Calculated properties

* SrAgSeCl (space group P4/nmm): r²SCAN crystallographic density D_x 5.279 g/cc, mean nearest-neighbour distance 2.852 Å, lattice parameter a 4.512 Å, c 9.579 Å, Se-site bond length averaged over the 4 nearest neighbours 2.792 Å
* Au4SrBaO4 (space group I-4m2, tetragonal): r²SCAN crystallographic density D_x 9.731 g/cc, mean nearest-neighbour distance 2.131 Å, lattice parameter a 5.933 Å, c 10.44 Å, average distance from Ba to its 2 nearest neighbors 2.594 Å, average distance from Sr to its 2 nearest neighbors 2.444 Å
* NiAuO2 (space group P63/mmc, hexagonal): r²SCAN crystallographic density D_x 10.48 g/cc, mean nearest-neighbour distance 1.984 Å, lattice parameter a 2.956 Å, c 12.04 Å, Ni-site bond length averaged over the 6 nearest neighbours 1.968 Å
* MgBi2O6 (space group C2/m): GGA-PBEsol crystallographic density D_x 7.006 g/cc, mean nearest-neighbour distance 2.011 Å, lattice parameter a 10.77 Å, length of lattice vector b 3.594 Å, c 6.631 Å, conventional-cell β 96.37 °
* Cu3Pt (space group I4/mmm): r²SCAN crystallographic density D_x 12.79 g/cc, mean nearest-neighbour distance 2.592 Å, lattice parameter a 3.731 Å, c 7.197 Å, Pt-site bond length averaged over the 12 nearest neighbours 2.607 Å
* ZnCN2 (space group R-3m): HSE crystallographic density D_x 4.048 g/cc, mean nearest-neighbour distance 1.465 Å, lattice parameter a 3.269 Å, c 14.02 Å, Zn-site bond length averaged over the 6 nearest neighbours 2.191 Å
* Tl2Al2SSe3 (space group P3m1, trigonal): r²SCAN crystallographic density D_x 6.578 g/cc, mean nearest-neighbour distance 2.722 Å, lattice parameter a 3.724 Å, c 15.38 Å, Al-site bond length averaged over the 6 nearest neighbours 2.550 Å
* AlIn7Sb8 (space group F-43m, cubic): r²SCAN crystallographic density D_x 5.441 g/cc, mean nearest-neighbour distance 2.789 Å, lattice parameter a 13.01 Å, Sb-site bond length averaged over the 4 nearest neighbours 2.818 Å
* AgZnPd10 (space group C2/m, monoclinic): r²SCAN crystallographic density D_x 11.45 g/cc, mean nearest-neighbour distance 2.715 Å, lattice parameter a 9.149 Å, length of lattice vector b 8.279 Å, c 4.803 Å, conventional-cell β 99.36 °
* CuZnPtHf (space group I-4m2, tetragonal): GGA-PBEsol crystallographic density D_x 13.78 g/cc, mean nearest-neighbour distance 2.761 Å, lattice parameter a 3.976 Å, c 7.662 Å, Zn-site bond length averaged over the 12 nearest neighbours 2.778 Å
* Fe3Se4 (space group Fd-3m, cubic): GGA-PBEsol (remark: not the ground state) crystallographic density D_x 6.832 g/cc, mean nearest-neighbour distance 2.282 Å, lattice parameter a 9.796 Å, Se-site bond length averaged over the 4 nearest neighbours 2.346 Å; vs expt.: Fe3Se4 (monoclinic, pseudo NiAs type, C2/m): density = 6.52 g/cm³ (powder, 293 K, X-ray density from cell, neutron diffraction)
* Mg2BaN2 (space group P-3m1, trigonal): r²SCAN crystallographic density D_x 4.538 g/cc, mean nearest-neighbour distance 2.334 Å, lattice parameter a 3.674 Å, c 6.697 Å, N-site bond length averaged over the 4 nearest neighbours 2.193 Å
* GaIn5As6 (space group C222, orthorhombic): r²SCAN crystallographic density D_x 5.510 g/cc, mean nearest-neighbour distance 2.573 Å, lattice parameter a 6.035 Å, length of lattice vector b 18.09 Å, c 6.036 Å, As-site bond length averaged over the 4 nearest neighbours 2.614 Å
* CuPt5Ag2 (space group I4/mmm, tetragonal): r²SCAN crystallographic density D_x 17.05 g/cc, mean nearest-neighbour distance 2.766 Å, lattice parameter a 5.532 Å, c 7.989 Å, Ag-site bond length averaged over the 12 nearest neighbours 2.785 Å
* Al2Co2LaB (space group P4/mmm, tetragonal): r²SCAN crystallographic density D_x 5.824 g/cc, mean nearest-neighbour distance 2.288 Å, lattice parameter a 4.001 Å, c 5.727 Å, Al-site bond length averaged over the 4 nearest neighbours 2.431 Å
* SrMg2O3 (space group P-3m1, trigonal): r²SCAN crystallographic density D_x 4.365 g/cc, mean nearest-neighbour distance 2.228 Å, lattice parameter a 3.191 Å, c 7.946 Å, Mg-site bond length averaged over the 6 nearest neighbours 2.185 Å
* Al2Ni2Ge (space group P-3m1, trigonal): r²SCAN crystallographic density D_x 5.996 g/cc, mean nearest-neighbour distance 2.422 Å, lattice parameter a 3.979 Å, c 4.927 Å, Ni-site bond length averaged over the 11 nearest neighbours 2.539 Å
* Cu3Au-type Pt3Cr, +2.25% isotropic strain within the (110) plane: r²SCAN crystallographic density D_x 17.40 g/cc, mean nearest-neighbour distance 2.709 Å, shortest Pt–neighbor distance in the first coordination shell 2.709 Å, longest Pt–X distance (X = first-shell neighbor) 2.817 Å, strain perpendicular to the (110) plane -1.666 %
* GaCuZr4C2 (space group P-6m2, hexagonal): r²SCAN crystallographic density D_x 6.590 g/cc, mean nearest-neighbour distance 2.449 Å, lattice parameter a 3.330 Å, c 13.70 Å, Zr-site bond length averaged over the 3 nearest neighbours 2.314 Å
* HfGeTe (space group P4/nmm, tetragonal): GGA-PBEsol crystallographic density D_x 10.11 g/cc, mean nearest-neighbour distance 2.828 Å, lattice parameter a 3.838 Å, c 8.444 Å, Hf-site bond length averaged over the 9 nearest neighbours 2.915 Å; vs expt.: density = 9.88 g/cm³ (tetragonal, X-ray density), a = 3.87, c = 8.5 Å (diffraction)
* half-Heusler TiIrSb (space group F-43m), +1.2% uniaxial strain along [110]: r²SCAN crystallographic density D_x 10.34 g/cc, mean nearest-neighbour distance 2.652 Å, shortest Ti–neighbor distance in the first coordination shell 2.649 Å, longest Ti–X distance (X = first-shell neighbor) 2.677 Å, average transverse strain -0.366 %
* Nb5W (space group C2/m, monoclinic): r²SCAN crystallographic density D_x 10.21 g/cc, mean nearest-neighbour distance 2.814 Å, lattice parameter a 9.849 Å, length of lattice vector b 4.630 Å, c 5.644 Å, conventional-cell β 125.0 °
* Mg4Te3Se (space group P63mc, hexagonal): r²SCAN crystallographic density D_x 3.661 g/cc, mean nearest-neighbour distance 2.663 Å, lattice parameter a 8.965 Å, c 7.286 Å, average distance from Te to its 4 nearest neighbors 2.792 Å, average distance from Se to its 4 nearest neighbors 2.597 Å
* Pt2HfTe6 (space group R-3, rhombohedral): r2SCAN+D3(BJ) crystallographic density D_x 8.494 g/cc, mean nearest-neighbour distance 2.728 Å, lattice parameter a 6.815 Å, c 19.45 Å, Te-site bond length averaged over the 3 nearest neighbours 2.766 Å
* SrSi2 (space group R-3m, rhombohedral): r²SCAN crystallographic density D_x 3.295 g/cc, mean nearest-neighbour distance 2.675 Å, lattice parameter a 3.956 Å, c 32.08 Å, minimum pair distance r_min around Sr sites 3.152 Å; vs expt.: SrSi2 (cubic, P4332): density = 3.35 g/cm³
* ZnAg2GeS2Te2 (space group Fmm2, orthorhombic): r²SCAN crystallographic density D_x 5.412 g/cc, mean nearest-neighbour distance 2.442 Å, lattice parameter a 7.915 Å, length of lattice vector b 8.431 Å, c 12.38 Å, Ge-site bond length averaged over the 4 nearest neighbours 2.440 Å
* AuAl (space group P-3m1, trigonal), 2/2 superlattice: r²SCAN crystallographic density D_x 11.01 g/cc, mean nearest-neighbour distance 2.626 Å, lattice parameter a 3.029 Å, c 8.503 Å, average distance from Al to its 12 nearest neighbors 2.866 Å, average distance from Au to its 12 nearest neighbors 2.918 Å; vs expt.: AuAl (distorted MnP (B31) type, P21/m): density = 11 g/cm³ (X-ray density, Guinier X-ray diffraction)
* NaTlS2 (space group P-6m2): r²SCAN crystallographic density D_x 4.585 g/cc, mean nearest-neighbour distance 2.584 Å, lattice parameter a 4.553 Å, c 5.879 Å, mean first-shell distance at the S site 2.136 Å
* NiCoV10 (space group C2/m, monoclinic): r²SCAN crystallographic density D_x 6.869 g/cc, mean nearest-neighbour distance 2.503 Å, lattice parameter a 5.948 Å, length of lattice vector b 8.310 Å, c 6.313 Å, conventional-cell β 103.7 °
* SrBaGe2O6 (space group Fm-3m, cubic): HSE crystallographic density D_x 6.776 g/cc, mean nearest-neighbour distance 2.085 Å, lattice parameter a 7.703 Å, Ge-site bond length averaged over the 6 nearest neighbours 1.926 Å
* Hg2Li2Fr2TeSe3 (space group C2, monoclinic): r²SCAN crystallographic density D_x 6.540 g/cc, mean nearest-neighbour distance 2.934 Å, lattice parameter a 6.370 Å, length of lattice vector b 15.33 Å, c 6.374 Å, conventional-cell β 90.26 °
* Ir3CuY4 (space group Im-3m, cubic): GGA-PBEsol crystallographic density D_x 10.60 g/cc, mean nearest-neighbour distance 2.937 Å, lattice parameter a 6.783 Å, average distance from Ir to its 8 nearest neighbors 2.937 Å, average distance from Cu to its 8 nearest neighbors 2.937 Å